Simulation summary

[r2SCAN+U] Cs3Mn2O4 (P21/c): volume per atom = 21.6 A^3/atom; vs experiment: volume 21.61 Å³/atom (298 K, diffraction)
[r²SCAN] InV5 (Cmmm): volume per atom = 14.9 A^3/atom
[r2SCAN+rVV10] C10H18N4O2 (P21212): volume per atom = 7.7 A^3/atom
[r²SCAN] Pt3Ge (Cmcm): volume per atom = 15.8 A^3/atom
[r²SCAN] Ga2MnSe3S (P1): volume per atom = 24.4 A^3/atom
[r2SCAN+rVV10] C10H28N32O8 (P-1): volume per atom = 8.5 A^3/atom
[r2SCAN+U] Co2Sr3O6 (C2): volume per atom = 13.4 A^3/atom
[r²SCAN] ZrMg7 (P-6m2): volume per atom = 22.5 A^3/atom
[r²SCAN] GaZn11Sr (C2/m): volume per atom = 16.0 A^3/atom
[r²SCAN] RbCs2IF6 (P-1): volume per atom = 23.1 A^3/atom
[r²SCAN] Al2AgLa5 (I4/mcm): volume per atom = 31.3 A^3/atom
[r2SCAN+rVV10] NaTl2InCl6 (I4/m): volume per atom = 26.7 A^3/atom
[r²SCAN] Pt2Rh9Co (P4/mmm): volume per atom = 13.8 A^3/atom
[r2SCAN+rVV10] C9H20LiN3O2S (P-1): volume per atom = 8.9 A^3/atom
[r2SCAN+rVV10] Ga2Ba3As4 (C2/m): volume per atom = 29.0 A^3/atom
[r2SCAN+rVV10] Be4Na3RbCl12 (R32): volume per atom = 26.1 A^3/atom
[r²SCAN] Ni3MnS4 (P-43m): volume per atom = 16.9 A^3/atom
[r²SCAN] HfBiLiS4 (Imma): volume per atom = 23.7 A^3/atom
[r2SCAN+U] MnRb2Cl2F2 (I4/mmm): volume per atom = 22.4 A^3/atom
[r²SCAN] Mo2V6Ta (C2/m): volume per atom = 14.3 A^3/atom
[r2SCAN+rVV10] P2Se (C2/m): volume per atom = 25.6 A^3/atom
[r²SCAN] ZnRh2Y2 (C2/c): volume per atom = 19.9 A^3/atom
[r²SCAN] GaZn5Hf6 (Immm): volume per atom = 17.7 A^3/atom
[r²SCAN] AuCu3Sr2Ge4 (P-4m2): volume per atom = 19.1 A^3/atom
[r²SCAN] Sr2AgIn12 (P4/nbm): volume per atom = 27.6 A^3/atom
[r²SCAN] NaLiCa2F6 (R3): volume per atom = 13.3 A^3/atom
[r2SCAN+rVV10] La7AsP5 (Cmcm): volume per atom = 28.7 A^3/atom
[r2SCAN+rVV10] TaBaSbS6 (P312): volume per atom = 27.1 A^3/atom
[r²SCAN] Fe4La7C9 (C2/m): volume per atom = 17.1 A^3/atom
[r²SCAN] InCo3Sc4 (P4/mmm): volume per atom = 17.4 A^3/atom
[r²SCAN] Al3W4Zr2C3 (C2/c): volume per atom = 14.1 A^3/atom
[r²SCAN] AuIrMg5 (P4/mmm): volume per atom = 19.1 A^3/atom